Calculated properties

We ran rev-vdW-DF2 on YNi<sub>2</sub>Si<sub>2</sub> in No. 139 and found that its cell volume per atom is 14.8 Å3/atom. When it is measured, the volume is 14.97 Å³/atom (diffraction).